K2ZrF6 (Cmcm): theory against experiment

### Density
| source | value | notes |
|---|---|---|
| r2SCAN | 3.64 g/cm³ | calculated |
| lab | 3.58 g/cm³ | orthorhombic |

### Volume
| source | value | notes |
|---|---|---|
| r2SCAN | 14.37 Å³/atom | calculated |
| lab | 14.46 Å³/atom | diffraction |